DFT results

- HgSbP (Cm), +1.6% uniaxial strain along [010]: r²SCAN+D3(BJ) mean atomic volume 28 Å³ per atom
- calcium metaborate (CaB2O4) (Cccm): DFT (LDA) mean atomic volume 9 Å³ per atom [experiment: CaB2O4 (Pccn): volume 10.35 Å³/atom (diffraction)]
- MoNi5 (Cmmm), at 2 GPa: r²SCAN+SOC mean atomic volume 11 Å³ per atom
- ZnGa6SiN8 (P-42m): DFT-r2SCAN mean atomic volume 11 Å³ per atom
- wurtzite CdS (P63mc), -1% uniaxial strain along [0001]: SCAN mean atomic volume 25 Å³ per atom [experiment: unstrained CdS (P63mc): volume 25.12 Å³/atom (diffraction)]
- Rb4I3BrF4 (Amm2), +1% uniaxial strain along [001]: WC mean atomic volume 28 Å³ per atom
- NbMoS3Se (P3m1): rev-vdW-DF2 mean atomic volume 19 Å³ per atom
- Mg6Ga2N (Fm-3m): AM05 mean atomic volume 18 Å³ per atom
- MoPt2Zn (P4/mmm): DFT-r2SCAN mean atomic volume 15 Å³ per atom
- ZnHg3Se4 (P-43m): Stillinger-Weber (force field) mean atomic volume 27 Å³ per atom
- Ba2CaTaS6 (C2/m): OFR2 mean atomic volume 25 Å³ per atom
- RbKS5 (Cm): PET-OMat-S (machine-learned potential) mean atomic volume 34 Å³ per atom
- zinc telluride (ZnTe), -0.5% biaxial strain in the (001) plane: DFT-r2SCAN mean atomic volume 28 Å³ per atom [experiment: unstrained ZnTe (F-43m): volume 28.22 Å³/atom (diffraction)]
- Ba4O3 (P-43m), +2.4% biaxial strain in the (111) plane: DFT-PBEsol mean atomic volume 31 Å³ per atom
- KNaCdTe2 (I-4m2): DFT-PBEsol mean atomic volume 33 Å³ per atom
- TiClI3 (P63mc): rVV10 mean atomic volume 40 Å³ per atom